| Crystal | Symmetry | System | expt. | Method | Calculated VBM–CBM gap [eV] |
|---|---|---|---|---|---|
| rhombohedral lanthanum aluminate | No. 167 | +0.5% (0001) biaxial strain | unstrained LaAlO3 (R-3c): band gap 5.6 eV (single crystal, optical measurement) | PBE0@PBE | 6.70 |
| CaF2-type PtGa2 | - | -3% (110) biaxial strain | unstrained PtGa2 (CaF2 type, Fm-3m): band gap 0 eV (a metal, no gap) | PBEsol | 0.00 |
| HgF2 | Fm-3m | - | - | HSEsol | 2.74 |
| rock-salt sodium hydride | - | at p = 12 GPa | - | LDA | 3.93 |
| Pt2CuAl | I-4m2 | - | - | LDA | 0.00 |
| NbTa2C3 | No. 139 | using the ZrTa2C3 cell parameters | - | PBEsol | 0.00 |
| RuCu2 | No. 139 | - | - | PBEsol | 0.00 |
| zinc-blende cadmium sulfide | - | at p = 6 GPa | CdS (sphalerite, F-43m) at ambient pressure: band gap 2.42 eV (298 K) | HSE06 | 2.06 |